Compound & Symmetry & Method & ΔH_f [eV/atom] & observed \\
\hline
palladium cobalt oxide delafossite & - & rev-vdW-DF2 & -0.99 & - \\
zabuyelite (Li2CO3) & C2/c & PET-OMATPES (a learned potential that was trained on r2SCAN), at its own relaxed structure and not DFT's & -2.01 & formation enthalpy -1200 kJ/mol (thermochemical compilation) \\
HoIr & Pm3̄m & MACE-MPA-0 (a learned potential that was trained on PBE), at its own relaxed structure and not DFT's & -0.85 & formation enthalpy -161 kJ/mol (298 K, high temperature calorimetry) \\
niobium(V) iodide & P1̄ & r2SCAN0 & -0.58 & NbI5 (phase not stated): formation enthalpy -0.464 eV/atom (298 K) \\
Ti₂CS MAX phase & - & OFR2 & -1.42 & - \\
caesium silver bismuth chloride double perovskite & - & r2SCAN0 & -1.60 & - \\
NaCl-type barium monoselenide & - & vdW-DF3-opt2 & -2.13 & formation enthalpy -89 kcal/mol, or -1.93 eV/atom (298.15 K) \\
WAl₄ & Cm & r2SCAN+D3 & -0.15 & - \\
W₅B₂₁ & P6₃/m & revPBE & -0.23 & - \\
ZnB₁₂O₁₄(OH)₁₀ & P2₁/c & BLYP & -1.98 & - \\
rock-salt strontium monosulfide & Fm3̄m & HSEsol & -2.37 & formation enthalpy -108.1 kcal/mol (NaCl type) \\
zinc manganese oxide & I4₁/amd & r2SCAN+D4 & -2.04 & formation enthalpy -1337 kJ/mol (hetaerolite, 298.15 K) \\